anticotunnite Li2O, -2.4% biaxial strain in the (001) plane by DFT-r2SCAN => volume 7.3 Å³ per atom; vs expt.: unstrained Li2O (Fm-3m): volume 8.19 Å³/atom (diffraction)
Ti4Y4Si3Ge (I4mm) by DFT-HSE06 => calculated band gap 0.00 eV
SnGe2Si5 (P3m1) by DFT-PBEsol => volume 22.2 Å³ per atom
Ga5ZnSc (P4/mmm) by SevenNet-0 (machine-learned potential) => lowest optical phonon at the zone centre (negative if imaginary) 21.91 cm⁻¹
HfGeSe4 (I41/a), +2.4% uniaxial strain along [100] by DFT-HSE06 => volume 22.8 Å³ per atom
CdCa2IBr5 (Cm) by rVV10 => calculated band gap 2.30 eV
LuBa2PO6 (Fm-3m) by vdW-DF2 => bulk modulus 141 GPa
Cd5SSe2Te2 (R3m) by HSE12s => calculated band gap 0.00 eV